Simulation summary

r2SCAN meta-GGA run on BaIn2 in P4/nmm (remark: doubtful) finished: C44 = 16.21 GPa, Poisson's ratio (Voigt–Reuss–Hill average) = 0.253, longitudinal sound velocity vl (polycrystalline) = 3.057 km/s, isotropic aggregate VS = 1.759 km/s, θD from the mean sound velocity = 178.7 K
PET-OMat-S (machine-learned potential) run on ZrMo2N3 in P6322 finished: C44 = 202.4 GPa
SevenNet-l3i5 (machine-learned potential) run on rhombohedral Zr2NO in R-3m finished: C44 = 87.08 GPa
PET-OMat-S (machine-learned potential) run on MnCo2TiO6 in R3 finished: C44 = 55.26 GPa, Poisson's ratio (Voigt–Reuss–Hill average) = 0.321, longitudinal sound velocity vl (polycrystalline) = 7.059 km/s, isotropic aggregate VS = 3.625 km/s, θD from the mean sound velocity = 555.1 K
MACE-MPA-0+D3(BJ) (machine-learned potential) run on tetragonal K4PtNiH4 in P4/mmm finished: C44 = 6.87 GPa
PET-OMat-S (machine-learned potential) run on tetragonal NbTaC2 in P4/mmm finished: C44 = 130.4 GPa
EAM (force field) run on trigonal CoCu in P-3m1 finished: C44 = 46.13 GPa, Poisson's ratio (Voigt–Reuss–Hill average) = 0.323, longitudinal sound velocity vl (polycrystalline) = 5.000 km/s, isotropic aggregate VS = 2.555 km/s, θD from the mean sound velocity = 377.4 K
GFN1-xTB (tight binding) run on tetragonal In4PAs3 in I-42m finished: C44 = 19.99 GPa, Poisson's ratio (Voigt–Reuss–Hill average) = 0.373, theoretical Vickers hardness (Hv, empirical model) = 2.353 GPa, longitudinal sound velocity vl (polycrystalline) = 3.786 km/s, isotropic aggregate VS = 1.704 km/s, θD from the mean sound velocity = 189.2 K
MACE-MPA-0 (machine-learned potential) run on tetragonal CaNbO2S in P4/mmm, in the SrNbO2S lattice finished: C44 = 11.43 GPa, Poisson's ratio (Voigt–Reuss–Hill average) = 0.352
PET-OMat-S (machine-learned potential) run on tetragonal Mn2IrPd in P4/mmm (remark: not the ground state) finished: C44 = 92.42 GPa, Poisson's ratio (Voigt–Reuss–Hill average) = 0.305, longitudinal sound velocity vl (polycrystalline) = 4.367 km/s, isotropic aggregate VS = 2.315 km/s, θD from the mean sound velocity = 314.7 K
PW91 run on rock-salt HfN in Fm-3m finished: C44 = 119.5 GPa, Poisson's ratio (Voigt–Reuss–Hill average) = 0.256, longitudinal sound velocity vl (polycrystalline) = 5.946 km/s, isotropic aggregate VS = 3.404 km/s, θD from the mean sound velocity = 496.2 K [lab value: C44 150 GPa (295 K, neutron scattering), Poisson's ratio 0.25 (cubic), Debye temperature 291 K (NaCl type, 298 K, diffraction, X-ray Debye-Waller factors)]
PET-MAD-S 1.6+D3(BJ) (machine-learned potential) run on trigonal Hg3S2Se in P3m1 finished: C44 = 10.01 GPa, Poisson's ratio (Voigt–Reuss–Hill average) = 0.395, longitudinal sound velocity vl (polycrystalline) = 3.009 km/s, isotropic aggregate VS = 1.253 km/s, θD from the mean sound velocity = 141.0 K
PET-OMAD-S (machine-learned potential) run on TaVN2 in P3m1 finished: C44 = 41.72 GPa
SevenNet-0 (machine-learned potential) run on tetragonal TiSiO4 in P-42_1m finished: C44 = 131.6 GPa, Poisson's ratio (Voigt–Reuss–Hill average) = 0.269, longitudinal sound velocity vl (polycrystalline) = 10.06 km/s, isotropic aggregate VS = 5.657 km/s, θD from the mean sound velocity = 890.6 K
DFT-LDA run on cubic Ru2P in Fm-3m finished: C44 = 32.08 GPa, Poisson's ratio (Voigt–Reuss–Hill average) = 0.397, longitudinal sound velocity vl (polycrystalline) = 6.208 km/s, isotropic aggregate VS = 2.564 km/s, θD from the mean sound velocity = 361.7 K
MACE-MPA-0 (machine-learned potential) run on rhombohedral BiRuO3 in R3c finished: C44 = 48.16 GPa
PET-OMat-S (machine-learned potential) run on InGaPSb in R3m finished: C44 = 25.02 GPa, Poisson's ratio (Voigt–Reuss–Hill average) = 0.256, theoretical Vickers hardness (Hv, empirical model) = 4.421 GPa, longitudinal sound velocity vl (polycrystalline) = 4.238 km/s, isotropic aggregate VS = 2.425 km/s, θD from the mean sound velocity = 263.8 K
PET-MAD-S 1.6 (machine-learned potential) run on rhombohedral BaSrNBr in R3m finished: C44 = 24.90 GPa, Poisson's ratio (Voigt–Reuss–Hill average) = 0.261, longitudinal sound velocity vl (polycrystalline) = 3.921 km/s, isotropic aggregate VS = 2.229 km/s, θD from the mean sound velocity = 246.1 K
PET-OMat-S (machine-learned potential) run on tetragonal MnCoPt3Ni3 in P-4m2 finished: C44 = 109.3 GPa
SevenNet-l3i5 (machine-learned potential) run on BaSrTi2S6 in P4/mmm finished: C44 = 25.30 GPa, Poisson's ratio (Voigt–Reuss–Hill average) = 0.328, longitudinal sound velocity vl (polycrystalline) = 5.701 km/s, isotropic aggregate VS = 2.887 km/s, θD from the mean sound velocity = 342.1 K
DFT-LDA run on CdSiS2 in P-6m2 finished: C44 = 22.05 GPa
SevenNet-l3i5 (machine-learned potential) run on rhombohedral LiInTe2 in R-3m finished: C44 = 11.34 GPa, Poisson's ratio (Voigt–Reuss–Hill average) = 0.320, longitudinal sound velocity vl (polycrystalline) = 2.932 km/s, isotropic aggregate VS = 1.508 km/s, θD from the mean sound velocity = 165.9 K
SevenNet-l3i5+D3(BJ) (machine-learned potential) run on trigonal Cu2ScAlO4 in P-3m1 finished: C44 = 21.93 GPa, Poisson's ratio (Voigt–Reuss–Hill average) = 0.354, longitudinal sound velocity vl (polycrystalline) = 6.803 km/s, isotropic aggregate VS = 3.235 km/s, θD from the mean sound velocity = 482.5 K
DFT (PBEsol) run on trigonal Ga3SbAs2 in P3m1 finished: C44 = 32.93 GPa